crystal, space group, functional, result, experimental value
Ga2BiP, I-42d, Boltzmann equation in r2SCAN+rVV10, "share of the lattice thermal conductivity that is tunnelling between modes at 300 K by the Boltzmann equation in r2SCAN 0.62 %; ratio of the best direction's lattice thermal conductivity to the worst's at 300 K by the Boltzmann equation in r2SCAN 1.22; lattice thermal conductivity in its worst direction at 300 K by the Boltzmann equation in r2SCAN 10.78 W/(m K); mean width of the phonons, as a share of their frequency, at 300 K by the Boltzmann equation in r2SCAN 0.45 %; mean lattice thermal conductivity at 300 K by the Boltzmann equation in r2SCAN 12.32 W/(m K)", -
α-strontium metasilicate, C2/c, Boltzmann equation in r2SCAN, "share of the lattice thermal conductivity that is tunnelling between modes at 300 K by the Boltzmann equation in r2SCAN 11.35 %; ratio of the best direction's lattice thermal conductivity to the worst's at 300 K by the Boltzmann equation in r2SCAN 1.41; lattice thermal conductivity in its worst direction at 300 K by the Boltzmann equation in r2SCAN 2.63 W/(m K); mean width of the phonons, as a share of their frequency, in r2SCAN at 300 K 2.2 %; mean lattice thermal conductivity at 300 K by the Boltzmann equation in r2SCAN 3.00 W/(m K)", -
NaGaSi2O6 clinopyroxene, -, Boltzmann equation in r2SCAN, "share of the lattice thermal conductivity that is tunnelling between modes at 300 K by the Boltzmann equation in r2SCAN 7.46 %; ratio of the best direction's lattice thermal conductivity to the worst's at 300 K by the Boltzmann equation in r2SCAN 1.66; lattice thermal conductivity in its worst direction at 300 K by the Boltzmann equation in r2SCAN 5.59 W/(m K); mean width of the phonons, as a share of their frequency, at 300 K by the Boltzmann equation in r2SCAN 1.68 %; mean lattice thermal conductivity in r2SCAN at 300 K 6.9 W/(m K)", -
As2TeSe2, C2/m, Boltzmann equation in r2SCAN+rVV10, "share of the lattice thermal conductivity that is tunnelling between modes at 300 K by the Boltzmann equation in r2SCAN 11.71 %; ratio of the best direction's lattice thermal conductivity to the worst's at 300 K by the Boltzmann equation in r2SCAN 5.04; lattice thermal conductivity in its worst direction at 300 K by the Boltzmann equation in r2SCAN 0.54 W/(m K); mean width of the phonons, as a share of their frequency, at 300 K by the Boltzmann equation in r2SCAN 5.09 %; mean lattice thermal conductivity at 300 K by the Boltzmann equation in r2SCAN 1.39 W/(m K)", -
magnesium hafnate, R3c, Boltzmann equation in r2SCAN, "share of the lattice thermal conductivity that is tunnelling between modes at 300 K by the Boltzmann equation in r2SCAN 2.29 %; ratio of the best direction's lattice thermal conductivity to the worst's at 300 K by the Boltzmann equation in r2SCAN 1.19; lattice thermal conductivity in its worst direction at 300 K by the Boltzmann equation in r2SCAN 11.36 W/(m K); mean width of the phonons, as a share of their frequency, in r2SCAN at 300 K 1.3 %; mean lattice thermal conductivity at 300 K by the Boltzmann equation in r2SCAN 12.08 W/(m K)", -
SrAlGeF, P4/nmm, Boltzmann equation in r2SCAN, "share of the lattice thermal conductivity that is tunnelling between modes at 300 K by the Boltzmann equation in r2SCAN 2.17 %; mean width of the phonons, as a share of their frequency, at 300 K by the Boltzmann equation in r2SCAN 1.42 %", -
Na5InS4, P2_1/m, Boltzmann equation in r2SCAN+rVV10, "share of the lattice thermal conductivity that is tunnelling between modes at 300 K by the Boltzmann equation in r2SCAN 30.46 %; ratio of the best direction's lattice thermal conductivity to the worst's at 300 K by the Boltzmann equation in r2SCAN 1.16; lattice thermal conductivity in its worst direction at 300 K by the Boltzmann equation in r2SCAN 0.97 W/(m K); mean width of the phonons, as a share of their frequency, at 300 K by the Boltzmann equation in r2SCAN 5.66 %; mean lattice thermal conductivity at 300 K by the Boltzmann equation in r2SCAN 1.06 W/(m K)", -
GaGeO3, P-31m, Boltzmann equation in r2SCAN, "share of the lattice thermal conductivity that is tunnelling between modes at 300 K by the Boltzmann equation in r2SCAN 1.58 %; ratio of the best direction's lattice thermal conductivity to the worst's at 300 K by the Boltzmann equation in r2SCAN 1.50; lattice thermal conductivity in its worst direction at 300 K by the Boltzmann equation in r2SCAN 20.05 W/(m K); mean width of the phonons, as a share of their frequency, at 300 K by the Boltzmann equation in r2SCAN 1.28 %; mean lattice thermal conductivity at 300 K by the Boltzmann equation in r2SCAN 26.69 W/(m K); mean lattice thermal conductivity in r2SCAN at 300 K in grains of 20 nm 5.06 W/(m K)", -
Ga2SbAs, I-42d, Boltzmann equation in r2SCAN+rVV10, "share of the lattice thermal conductivity that is tunnelling between modes at 300 K by the Boltzmann equation in r2SCAN 1.04 %; ratio of the best direction's lattice thermal conductivity to the worst's at 300 K by the Boltzmann equation in r2SCAN 1.14; lattice thermal conductivity in its worst direction at 300 K by the Boltzmann equation in r2SCAN 20.05 W/(m K); mean width of the phonons, as a share of their frequency, at 300 K by the Boltzmann equation in r2SCAN 0.50 %; mean lattice thermal conductivity in r2SCAN with dispersion forces at 300 K 21.89 W/(m K)", -
Sc2TeO6, P321, Boltzmann equation in r2SCAN, "share of the lattice thermal conductivity that is tunnelling between modes at 300 K by the Boltzmann equation in r2SCAN 7.41 %; ratio of the best direction's lattice thermal conductivity to the worst's at 300 K by the Boltzmann equation in r2SCAN 1.14; lattice thermal conductivity in its worst direction at 300 K by the Boltzmann equation in r2SCAN 6.90 W/(m K); mean width of the phonons, as a share of their frequency, in r2SCAN at 300 K 1.3 %; mean lattice thermal conductivity at 300 K by the Boltzmann equation in r2SCAN 7.22 W/(m K)", -
gallium(II) sulfide, R3m, Boltzmann equation in r2SCAN+D4, "share of the lattice thermal conductivity that is tunnelling between modes at 300 K by the Boltzmann equation in r2SCAN 0.12 %; mean lattice thermal conductivity in r2SCAN with dispersion forces at 300 K 27.9 W/(m K); mean width of the phonons, as a share of their frequency, at 300 K by the Boltzmann equation in r2SCAN 0.47 %; lattice thermal conductivity in its worst direction at 300 K by the Boltzmann equation in r2SCAN 2.47 W/(m K); ratio of the best direction's lattice thermal conductivity to the worst's at 300 K by the Boltzmann equation in r2SCAN 16.49", "GaS (P63/mmc): thermal conductivity 10 W/(m K) (single crystal, in the basal plane, 295 K, steady-state heat flow)"
ordered Mg0.5Cd0.5Se0.5S0.5, P3m1, Boltzmann equation in r2SCAN, "share of the lattice thermal conductivity that is tunnelling between modes at 300 K by the Boltzmann equation in r2SCAN 0.70 %; ratio of the best direction's lattice thermal conductivity to the worst's at 300 K by the Boltzmann equation in r2SCAN 1.42; lattice thermal conductivity in its worst direction at 300 K by the Boltzmann equation in r2SCAN 7.53 W/(m K); mean width of the phonons, as a share of their frequency, at 300 K by the Boltzmann equation in r2SCAN 1.31 %; mean lattice thermal conductivity at 300 K by the Boltzmann equation in r2SCAN 9.64 W/(m K)", -
Ba2Bi2Te5, P-3m1, Boltzmann equation in r2SCAN+rVV10, "share of the lattice thermal conductivity that is tunnelling between modes at 300 K by the Boltzmann equation in r2SCAN 12.98 %; ratio of the best direction's lattice thermal conductivity to the worst's at 300 K by the Boltzmann equation in r2SCAN 2.04; lattice thermal conductivity in r2SCAN with dispersion forces at 300 K in the worst direction 0.79 W/(m K); mean width of the phonons, as a share of their frequency, in r2SCAN with dispersion forces at 300 K 2.4 %; mean lattice thermal conductivity at 300 K by the Boltzmann equation in r2SCAN 1.35 W/(m K)", -
AgMg2InTe4, I-42m, Boltzmann equation in r2SCAN+rVV10, "share of the lattice thermal conductivity that is tunnelling between modes at 300 K by the Boltzmann equation in r2SCAN 2.87 %; ratio of the best direction's lattice thermal conductivity to the worst's at 300 K by the Boltzmann equation in r2SCAN 1.07; lattice thermal conductivity in its worst direction at 300 K by the Boltzmann equation in r2SCAN 2.37 W/(m K); mean width of the phonons, as a share of their frequency, at 300 K by the Boltzmann equation in r2SCAN 1.68 %; mean lattice thermal conductivity at 300 K by the Boltzmann equation in r2SCAN 2.47 W/(m K)", -
Zn2PN3, Cmc2_1, Boltzmann equation in r2SCAN, "share of the lattice thermal conductivity that is tunnelling between modes at 300 K by the Boltzmann equation in r2SCAN 0.64 %; ratio of the best direction's lattice thermal conductivity to the worst's at 300 K by the Boltzmann equation in r2SCAN 1.25; lattice thermal conductivity in its worst direction at 300 K by the Boltzmann equation in r2SCAN 26.96 W/(m K); mean width of the phonons, as a share of their frequency, at 300 K by the Boltzmann equation in r2SCAN 1.06 %; mean lattice thermal conductivity at 300 K by the Boltzmann equation in r2SCAN 30.06 W/(m K); mean lattice thermal conductivity in r2SCAN at 300 K in grains of 20 nm 4.36 W/(m K)", -
IrAsS, Pca2_1, Boltzmann equation in r2SCAN, "share of the lattice thermal conductivity that is tunnelling between modes at 300 K by the Boltzmann equation in r2SCAN 0.16 %; ratio of the best direction's lattice thermal conductivity to the worst's at 300 K by the Boltzmann equation in r2SCAN 1.13; lattice thermal conductivity in its worst direction at 300 K by the Boltzmann equation in r2SCAN 32.18 W/(m K); mean width of the phonons, as a share of their frequency, at 300 K by the Boltzmann equation in r2SCAN 0.21 %; mean lattice thermal conductivity in r2SCAN at 300 K 34.45 W/(m K)", -
delafossite AgAlO2, R-3m, Boltzmann equation in r2SCAN, "share of the lattice thermal conductivity that is tunnelling between modes at 300 K by the Boltzmann equation in r2SCAN 0.41 %; ratio of the best direction's lattice thermal conductivity to the worst's at 300 K by the Boltzmann equation in r2SCAN 1.23; lattice thermal conductivity in its worst direction at 300 K by the Boltzmann equation in r2SCAN 37.38 W/(m K); mean width of the phonons, as a share of their frequency, at 300 K by the Boltzmann equation in r2SCAN 0.86 %; mean lattice thermal conductivity in r2SCAN at 300 K 43.1 W/(m K)", -
zinc metagermanate ilmenite, -, Boltzmann equation in r2SCAN, "share of the lattice thermal conductivity that is tunnelling between modes at 300 K by the Boltzmann equation in r2SCAN 4.00 %; ratio of the best direction's lattice thermal conductivity to the worst's at 300 K by the Boltzmann equation in r2SCAN 1.50; lattice thermal conductivity in its worst direction at 300 K by the Boltzmann equation in r2SCAN 7.21 W/(m K); mean width of the phonons, as a share of their frequency, at 300 K by the Boltzmann equation in r2SCAN 1.80 %; mean lattice thermal conductivity at 300 K by the Boltzmann equation in r2SCAN 9.61 W/(m K); mean lattice thermal conductivity in r2SCAN at 300 K in grains of 20 nm 3.84 W/(m K)", -
ZnAlAsSe, R3m, Boltzmann equation in r2SCAN+rVV10, "share of the lattice thermal conductivity that is tunnelling between modes at 300 K by the Boltzmann equation in r2SCAN 0.00 %; ratio of the best direction's lattice thermal conductivity to the worst's at 300 K by the Boltzmann equation in r2SCAN 1.21; lattice thermal conductivity in its worst direction at 300 K by the Boltzmann equation in r2SCAN 16.88 W/(m K); mean width of the phonons, as a share of their frequency, at 300 K by the Boltzmann equation in r2SCAN 0.60 %; mean lattice thermal conductivity in r2SCAN with dispersion forces at 300 K 19.2 W/(m K)", -
Cu2BeSiTe4, I-42m, Boltzmann equation in r2SCAN, "share of the lattice thermal conductivity that is tunnelling between modes at 300 K by the Boltzmann equation in r2SCAN 0.63 %; ratio of the best direction's lattice thermal conductivity to the worst's at 300 K by the Boltzmann equation in r2SCAN 1.29; lattice thermal conductivity in its worst direction at 300 K by the Boltzmann equation in r2SCAN 11.19 W/(m K); mean width of the phonons, as a share of their frequency, at 300 K by the Boltzmann equation in r2SCAN 0.90 %; mean lattice thermal conductivity in r2SCAN at 300 K 13.3 W/(m K)", -
Zn2GeTe4, I-42m, Boltzmann equation in r2SCAN+rVV10, "share of the lattice thermal conductivity that is tunnelling between modes at 300 K by the Boltzmann equation in r2SCAN 1.00 %; ratio of the best direction's lattice thermal conductivity to the worst's at 300 K by the Boltzmann equation in r2SCAN 1.42; lattice thermal conductivity in its worst direction at 300 K by the Boltzmann equation in r2SCAN 3.94 W/(m K); mean width of the phonons, as a share of their frequency, at 300 K by the Boltzmann equation in r2SCAN 1.10 %; mean lattice thermal conductivity at 300 K by the Boltzmann equation in r2SCAN 4.49 W/(m K)", -
wurtzite-derived cadmium germanium nitride, -, Boltzmann equation in r2SCAN, "share of the lattice thermal conductivity that is tunnelling between modes at 300 K by the Boltzmann equation in r2SCAN 0.51 %; ratio of the best direction's lattice thermal conductivity to the worst's at 300 K by the Boltzmann equation in r2SCAN 1.17; lattice thermal conductivity in its worst direction at 300 K by the Boltzmann equation in r2SCAN 23.39 W/(m K); mean width of the phonons, as a share of their frequency, at 300 K by the Boltzmann equation in r2SCAN 0.74 %; mean lattice thermal conductivity in r2SCAN at 300 K 26.1 W/(m K)", -
Ba5Sb4, Cmce, Boltzmann equation in r2SCAN, "share of the lattice thermal conductivity that is tunnelling between modes at 300 K by the Boltzmann equation in r2SCAN 16.00 %; ratio of the best direction's lattice thermal conductivity to the worst's at 300 K by the Boltzmann equation in r2SCAN 1.15; lattice thermal conductivity in its worst direction at 300 K by the Boltzmann equation in r2SCAN 0.83 W/(m K); mean width of the phonons, as a share of their frequency, at 300 K by the Boltzmann equation in r2SCAN 2.20 %; mean lattice thermal conductivity in r2SCAN at 300 K 0.90 W/(m K)", -
Ho6WO12, R-3, Boltzmann equation in r2SCAN, "share of the lattice thermal conductivity that is tunnelling between modes at 300 K by the Boltzmann equation in r2SCAN 10.95 %; ratio of the best direction's lattice thermal conductivity to the worst's at 300 K by the Boltzmann equation in r2SCAN 1.30; lattice thermal conductivity in its worst direction at 300 K by the Boltzmann equation in r2SCAN 3.78 W/(m K); mean width of the phonons, as a share of their frequency, at 300 K by the Boltzmann equation in r2SCAN 2.40 %; mean lattice thermal conductivity at 300 K by the Boltzmann equation in r2SCAN 4.16 W/(m K); mean lattice thermal conductivity in r2SCAN at 300 K in grains of 20 nm 1.95 W/(m K)", -